{"compound": "CoSi", "space_group": "Pnma", "method": "SevenNet-l3i5 (machine-learned potential)", "E_form [eV atom⁻¹]": -0.55, "measured": "CoSi (FeSi type, P213): formation enthalpy = -24 kcal/mol, or -0.52 eV/atom"}
{"compound": "ErNbMo2", "space_group": "P2/m", "method": "DFT-PBEsol", "E_form [eV atom⁻¹]": 0.28}
{"compound": "orthorhombic HfO6Pb2Ti", "space_group": "Amm2, no. 38", "method": "DFT-r2SCAN", "E_form [eV atom⁻¹]": -2.64}
{"compound": "trigonal F8NaNi2Rb3", "space_group": "P-3m1, no. 164", "method": "PBE+U", "E_form [eV atom⁻¹]": -2.63}
{"compound": "InGaAlP3", "space_group": "P3m1", "method": "DFT-PBEsol", "E_form [eV atom⁻¹]": -0.36}
{"compound": "orthorhombic HfS8TiZr2", "space_group": "C222, no. 21", "method": "DFT-PBE", "E_form [eV atom⁻¹]": -1.38}
{"compound": "B2 CuTi", "system": "atoms initially in the CsCl-type arrangement", "method": "DFT-PBEsol", "remark": "doubtful: it includes the strain energy of another functional's geometry", "E_form [eV atom⁻¹]": -0.02, "measured": "CuTi (P4/nmm): formation enthalpy = -22.2 kJ/mol (powder, calorimetry)"}
{"compound": "γ-CuTi-type AgZr", "method": "DFT-r2SCAN", "remark": "doubtful: it includes the strain energy of another functional's geometry", "E_form [eV atom⁻¹]": -0.14}